DFT results

As₂Te₂S (R3m) by PBE+D3(BJ) => mass density 6.034 g cm⁻³, mean distance to the closest neighbouring atom 2.730 Å, length of lattice vector a 3.919 Å, c 27.12 Å, mean radius of the first coordination shell around the arsenic site 2.808 Å
Pr (Fm-3m) by MACE-MPA-0 (machine-learned potential) => bulk elastic modulus 31 GPa [experimental value: Pr (P63/mmc): bulk modulus = 30.2 GPa (isothermal, piston-cylinder compression)]
Ni₂FeTeO₆ (R3) by DFT-r2SCAN (remark: not the ground state) => total magnetic moment per atom 0.81 μB per atom
ordered Sn₁.₅Ge₀.₅C (I4̄m2), +1% uniaxial strain parallel to [110] by DFT-PBE => E_strain 0.491 meV atom⁻¹, uniaxial stress (+ tensile, − compressive) 0.909 GPa
GaV₂N (P6₃/mmc), +1% uniaxial strain parallel to [0001] by AM05 => D(E) averaged from about 0.2 eV below to about 0.2 eV above EF 0.787 states/eV per atom
marcasite FeS₂ (Pnnm), -1% (001) biaxial strain by PET-MAD-S 1.6 (machine-learned potential) => volume 13.3 Å3/atom [experimental value: unstrained FeS2 (Pnnm): volume = 13.61 Å³/atom (diffraction)]
Cd₄S₂SeTe (Pm) by DFT-PBEsol => formation energy -0.51 eV/atom
GaMn₃ (Fm3̄m), at the lattice parameters of Mn₃Si by DFT-r2SCAN => total magnetic moment per atom 1.50 μB per atom [experimental value: unstrained GaMn3 (D0_22, I4/mmm): saturation moment per atom = 0.1 μB]
CuNi₄La (P6̄m2), +1% uniaxial strain parallel to [0001] by DFT-PBEsol => D(E) averaged from about 0.2 eV below to about 0.2 eV above EF 0.959 states/eV per atom, spin polarization near EF -24.06 %, largest atomic spin magnetic moment 0.132 μ_B, E_strain 0.959 meV atom⁻¹, uniaxial stress (+ tensile, − compressive) 1.989 GPa
Ti2CSi (Pmmn) by MACE-MPA-0 (machine-learned potential) => wavenumber of the lowest-lying optical phonon at the Brillouin zone centre (negative if imaginary) -119.2 cm^-1
alpha-AlLi₃H₆, +1% uniaxial strain parallel to [0001] by DFT-PBEsol (remark: without LO-TO splitting) => ω_max(Γ) 1621 cm^-1 [experimental value: unstrained AlLi3H6 (R-3): highest zone-centre phonon = 1604 cm⁻¹ (Raman)]
VNbTaN₃ (P3m1) by DFT-PBEsol => D(E) averaged from about 0.2 eV below to about 0.2 eV above EF 0.117 states/eV per atom